DFT results

## monoclinic Pr2Te4O11 (C2/c), on the r2SCAN structure
PBE0 results
remark: 4f levels left out
computed direct band gap: 5.58 eV

## skutterudite CeRu4P12
optB86b-vdW results
enthalpy of formation: -0.72 eV atom⁻¹

## hcp scandium
r²SCAN results
cohesion energy: 4.02 eV atom⁻¹
lab value: cohesive energy = 377.8 kJ/mol, or 3.916 eV per atom (heat of sublimation)

## D022 niobium trialuminide
revPBE results
enthalpy of formation: -0.42 eV atom⁻¹

## bromellite (beryllium oxide), on the r2SCAN structure
r2SCAN with independent particles and G0W0's gap, at 589 nm results
optical refractive index: 1.64
n_max − n_min: 0.0117
lab value: refractive index = 1.719 (bromellite (wurtzite type), at 589 nm), size of the birefringence = 0.015 (bromellite, at 589 nm)

## CsCl-type ZrRu
r2SCAN+D3 results
lattice constant a: 3.244 angstrom
lab value: a = 3.253 Å (diffraction)

## Ba2HgS5 (Pnma)
LDA results
volume: 25.6 Å³/atom
lab value: volume = 27.67 Å³/atom (293 K, diffraction)

## defect chalcopyrite mercury gallium selenide
BLYP results
volume: 29.4 Å³/atom

## antifluorite Mg2Sn (Fm-3m)
r²SCAN results
ε(0): 22.1
lab value: static permittivity = 23.75

## cubic thorium dioxide (Fm-3m)
r²SCAN results
bulk modulus: 200 GPa
lab value: bulk modulus = 196 GPa (fluorite, 298 K)

## paraelectric antimony sulfoiodide (Pnma)
LAK results
volume: 33.6 Å³/atom
lab value: volume = 29.49 Å³/atom (diffraction)

## hexagonal YbAgGe (P-62m)
optB88-vdW results
volume: 20.9 Å³/atom
lab value: volume = 19.81 Å³/atom (diffraction)

## NaCl-type thorium mononitride
SCAN results
volume: 17.2 Å³/atom
lab value: volume = 17.01 Å³/atom (diffraction)

## NbRh3 (Pm-3m)
PBE+D3 results
C33: 436 GPa
C44: 202 GPa
C66: 202 GPa

## hexagonal LaOs2 (P63/mmc)
vdW-DF2 results
spin contribution to the Os magnetic moment: 0.00 Bohr magnetons

## monoclinic magnesium tungstate
vdW-DF3-opt2 results
lattice constant a: 4.694 angstrom
unit cell dimension b: 5.702 angstrom
cell parameter along the c axis: 4.941 angstrom
unit cell parameter beta: 90.50 degrees
lab value: a = 4.689, b = 5.675, c = 4.928 Å (wolframite, powder x-ray diffraction, on the paper's own axes)

## monoclinic Li2In2GeSe6 (Cc)
LAK results
computed bandgap energy: 1.89 eV
lab value: band gap = 2.3 eV (powder)

## Th3N4 (R-3m)
HSE results
lattice constant a: 3.859 angstrom
cell parameter along the c axis: 27.358 angstrom
lab value: a = 3.871, c = 27.385 Å (Al4C3 type, 298 K, X-ray powder diffraction)

## Ti4O7 (P-1), on the r2SCAN+U structure
HISS results
computed direct band gap: 2.13 eV

## chalcopyrite AgGaS2 (I-42d)
revPBE results
G (polycrystalline average): 20.8 GPa
isotropic Young's modulus: 55.3 GPa
isotropic Poisson's ratio: 0.328
C11: 73.8 GPa
C12: 44.3 GPa
C13: 45.0 GPa
lab value: shear modulus = 19 GPa, Young's modulus = 52 GPa, Poisson's ratio = 0.37, C11 = 87.9 GPa (chalcopyrite, Brillouin scattering), C12 = 56 GPa (average of published measurements), C13 = 59.2 GPa (chalcopyrite, Brillouin scattering)

## Mg2GeSe4 (Pnma)
revPBE results
volume: 25.4 Å³/atom

## orthorhombic nickel sulfate (Cmcm)
rev-vdW-DF2 results
remark: in its own antiferromagnetic order
net magnetization: 0.00 μB per atom

## orthorhombic SrSn2Se4 (Fdd2)
PBE0 results
remark: it relaxed far from the starting structure
lattice constant a: 21.380 angstrom
unit cell dimension b: 21.241 angstrom
cell parameter along the c axis: 15.507 angstrom
lab value: a = 21.892, b = 21.893, c = 13.547 Å (293 K, diffraction, on the paper's own axes)

## B1 lead telluride
r²SCAN results
G (polycrystalline average): 26.3 GPa
isotropic Young's modulus: 65.3 GPa
isotropic Poisson's ratio: 0.241
C11: 114 GPa
C12: 5.9 GPa
C13: 5.9 GPa
lab value: shear modulus = 23.1 GPa, Young's modulus = 54.1 GPa (300 K, from measured sound speeds, ultrasonic pulse-echo), Poisson's ratio = 0.28 (300 K, ultrasonic pulse-echo), C11 = 108 GPa (NaCl structure, single crystal, 298 K, ultrasonic), C12 = 7.64 GPa (altaite, 298 K)